Crystal, Symmetry, Case, experiment, Functional, Remark, Result
Ruddlesden-Popper Ba2SnO4, I4/mmm, -1% uniaxial strain along [110], -, r²SCAN, -, frequency of the lowest Γ-point optical mode (negative values denote imaginary frequencies) 89.10 cm⁻¹; mean high-frequency relative permittivity 3.989; isotropically averaged refractive index n(λ → ∞) 1.997
Ba2Cd2P2O, I4/mmm, -, -, HSE, -, bulk modulus B 51 GPa
ZrGe2, Fddd, -, ZrGe2 (Cmcm): volume 17.78 Å³/atom (diffraction), SCAN, -, V/N 17.9 Å³ per atom
InGaAl3P5, R3m, -, -, PET-MAD-S 1.6 (machine-learned potential), -, Hill shear modulus 43.46 GPa; Hill-averaged Young's modulus 109.5 GPa; elastic stiffness constant C11 141.1 GPa; elastic stiffness constant C12 47.22 GPa; elastic stiffness constant C13 37.71 GPa; elastic stiffness constant C33 158.3 GPa
fluorite-type HgF2, -, -, volume 14.17 Å³/atom (diffraction), GGA-PBEsol, -, V/N 14.2 Å³ per atom
Au4Al3, I4/mmm, -, -, TM, -, V/N 16.1 Å³ per atom
Al2BP2As, P3m1, -, -, mBJ, doubtful, electron effective mass 0.40 m0
ordered Sn0.625Ge0.375, P1, -, -, MS-PBEl, -, mean density of states in a window of roughly ±0.2 eV centred on E_F 0.272 states/eV per atom
Li12Bi3Sb, Pm-3m, -, -, PBEsol+D3(BJ), doubtful: it includes the strain energy of another functional's geometry, "energy of mixing ΔE_mix (reference states: Li3Sb and Li3Bi, both in space group Fm-3m) -0.090 meV atom⁻¹"
AlN, -, -, volume 10.43 Å³/atom (diffraction), PET-OMat-S (machine-learned potential), -, V/N 10.6 Å³ per atom
Hg2Cu3, C2/m, -, -, r²SCAN, -, frequency of the lowest Γ-point optical mode (negative values denote imaginary frequencies) 43.99 cm⁻¹
ordered VS1.5Te0.5, P3m1, -, -, LDA, doubtful, V/N 17.7 Å³ per atom